According to GGA-PBEsol, intermetallic Co4Ni15OsPt20 (space group I4/m) has a volume per atom of 13 Å³ per atom. According to r²SCAN, Rb16W7O29 (space group P1) has a volume per atom of 22 Å³ per atom. At the r²SCAN level, Mg2AlO2N (space group I4/mmm) shows a volume per atom of 9 Å³ per atom. According to r²SCAN, Ba3CaMgSi2N6 (space group Fdd2) has a volume per atom of 17 Å³ per atom. At the GGA-PBEsol level, intermetallic AgHg (space group Pmma) shows a volume per atom of 19 Å³ per atom. At the r2SCANh level, AuGa19Sn5O40 (space group Cm) shows a volume per atom of 12 Å³ per atom. At the r²SCAN level, Al3BC (space group P63/mmc) shows a volume per atom of 12 Å³ per atom. At the r²SCAN level, spinel ZnAl2Se4 shows a volume per atom of 21 Å³ per atom. In the lab, ZnAl2Se4 (I-4) shows a volume of 23.58 Å³/atom (diffraction). At the r2SCAN+rVV10 level, intermetallic Ba7Ga3 (space group P63mc) shows a volume per atom of 46 Å³ per atom. At the r²SCAN level, Sc3Sn2N2 (scandium tin nitride) (space group R-3m) shows a volume per atom of 16 Å³ per atom. According to r²SCAN, KPt4Ge12 (potassium platinum germanide) (space group Im-3) has a volume per atom of 19 Å³ per atom. At the r²SCAN level, intermetallic Y3Os4Ga8 (space group Pm-3m) shows a volume per atom of 18 Å³ per atom. According to r²SCAN, Mn4CoGe3 (space group P-31m) has a volume per atom of 14 Å³ per atom. At the r2SCAN+rVV10 level, Sb2Se3 (space group P21/c) shows a volume per atom of 29 Å³ per atom. When Sb2Se3 (Pnma) is measured, the volume is 26.92 Å³/atom (diffraction). At the r²SCAN level, Dy2O2S (space group P-3m1) shows a volume per atom of 16 Å³ per atom. According to r²SCAN, intermetallic YNi4Sn (space group Cmmm) has a volume per atom of 15 Å³ per atom.